First-principles data

Crystal	Symmetry	System	Theory	Remark	Result	experimental value
PbIn2Te4	-	two-dimensional structure, fixed PbBi2Te4 cell	DFT (PBEsol)	-	vacuum work function 5.4 eV	-
CaH2O2	-	two-dimensional structure, in-plane ε_xx = ε_yy = +1.5%	revPBE+D3(BJ)	-	ionization potential 4.9 eV	-
TeSe	P3_221	-1.6% isotropic strain within the (0001) plane	PBE+D3(BJ)	-	perpendicular strain ε_⊥ along the (0001) normal 1.168 %	-
In2PN	R3m	-	DFT (r2SCAN)	-	ΔH_f -0.1 eV per atom	-
Hf2VTiN4	Cmmm	-	PET-OMat-S (machine-learned potential)	-	cell volume per atom 11 Å³/atom	-
PtCo2Al6	Immm	-	DFT (r2SCAN)	-	calculated band-gap energy 0.0 eV	-
Mg2GaAl3O8	Cm	+0.75% uniaxial strain along [010]	PBE0@PBE	-	calculated min. direct gap 5.825 eV	-
cadmium phosphide	Pn-3m	-	DFT (PBEsol)	-	calculated band-gap energy 0.0 eV	Cd3P2 (tetragonal, P42/nmc): band gap 0.55 eV (low (cryogenic) temperature)
CoCuAl	P3m1	-	DFT (PBEsol)	-	cell volume per atom 12 Å³/atom	-
Sc3GaAl4O12	R3	-	SevenNet-l3i5 (machine-learned potential)	-	bulk modulus B_0 192 GPa	-
ordered CdSe0.25Te0.75	P3m1	-1% isotropic strain within the (0001) plane	GLLB-SC	-	calculated band-gap energy 0.9 eV	-
W2Mo3N5	P-6m2	+0.8% biaxial strain in the (0001) plane	DFT (PBEsol)	-	cell volume per atom 10 Å³/atom	-
YC6	P63/mmc	-	DFT (PBEsol)	without LO-TO splitting	maximum zone-center phonon frequency (no LO-TO splitting) 1530 1/cm	-
NbOCl3	P42/mnm	-3.6% biaxial strain in the (001) plane	PBE0	-	calculated band-gap energy 4.3 eV	-
W5GeSi2	Ima2	+2.4% (100) biaxial strain, out-of-plane dimension fixed	DFT (PBEsol)	doubtful: the average over energy may be far from the value at the Fermi level itself, and can even change the other way	D(E) averaged from about 0.4 eV below to about 0.4 eV above E_F 0.590 states/eV per atom	-
HfCo6Ge6	P6/mmm	+2% [11-20] uniaxial strain, lateral dimensions fixed	DFT (PBEsol)	-	D(E) averaged from about 0.4 eV below to about 0.4 eV above E_F 0.725 states/eV per atom; ΔE vs. the undeformed cell 4.824 meV/atom; uniaxial tensile stress (negative in compression) 6.037 GPa	-
Ru8Fe4B	Fd-3m	-	DFT (PBE)	-	magnetic moment 0.0 μB per atom	-
AlW3	Fm-3m	-	RPBE	doubtful	Fermi-surface average of v_F 4.370 10⁵ m/s	-
Sn3Si2GeO12	P2	external pressure of 10 GPa	DFT (PBE)	-	average electron effective mass 0.33 mₑ	-
ordered In0.25Al0.75Sb	Pm	-	DFT (PBE)	-	crystallographic density D_x 4.478 g/cm³; average nearest-neighbor distance 2.713 Å; cell parameter a 7.347 Å; unit-cell edge length b 4.459 Å; c-axis length 7.729 Å; β (conventional cell) 90.01 °	-
Sn4Ge3Si5	Cm	+3% biaxial strain in the (100) plane	HSE06+D3(BJ)	doubtful: the step to a band edge, which was taken from another method's bands, may not hold here	calculated band-gap energy 0.0 eV	-
CrP	P63/mmc	-	DFT (PBEsol)	-	cell volume per atom 15 Å³/atom	CrP (Pnma): volume 12.47 Å³/atom (diffraction)
ordered Ge0.5Si0.5O2	Cmmm	-	DFT (PBE)	-	direction-averaged hole mass m_h (harmonic mean) 1.344 mₑ	-
CeYCo4Si4	C2/m	-1% isotropic strain within the (001) plane	DFT (PBE)	-	cell volume per atom 15 Å³/atom	-
Mg3Cd2Zn3S8	Cmm2	-	GLLB-SC	-	average electron effective mass 0.24 mₑ	-
In2GaAl2Sb5	Cm	-4.5% (001) biaxial strain, out-of-plane dimension fixed	vdW-DF2	-	ΔE vs. the undeformed cell 40.08 meV/atom; mean in-plane normal stress in the tension-positive convention -4.415 GPa	-
ordered Mg0.2Zn0.8O	R3m	+2% (10-10) biaxial strain, out-of-plane dimension fixed	rigid-ion Morse (force field)	-	ΔE vs. the undeformed cell 9.122 meV/atom; mean in-plane normal stress in the tension-positive convention 5.913 GPa	-
ordered Ge0.5Sn2.5N4	F-43m	uniaxial [001] strain of -3%	DFT (PBEsol)	-	calculated band-gap energy 0.4 eV	-
BaSrZr2O6	Amm2	+2.4% uniaxial strain along [001]	DFT (PBEsol)	-	cell parameter a 8.269 Å; unit-cell edge length b 5.826 Å; c-axis length 6.036 Å; crystallographic density D_x 5.749 g/cm³; average nearest-neighbor distance 2.193 Å; smallest first-neighbour distance of zirconium 2.051 Å	-
PtNi3Si4	Pmc2_1	uniaxial [100] strain of -1%	SevenNet-l3i5 (machine-learned potential)	-	cell volume per atom 13 Å³/atom	-
MnFeAs2O6	Cm	-	DFT (PBE)	-	cell volume per atom 13 Å³/atom	-
FeCoNi	Imm2	+1% [010] uniaxial strain, lateral dimensions fixed	PET-OMat-S (machine-learned potential)	-	ΔE vs. the undeformed cell 0.854 meV/atom; uniaxial tensile stress (negative in compression) 2.408 GPa	-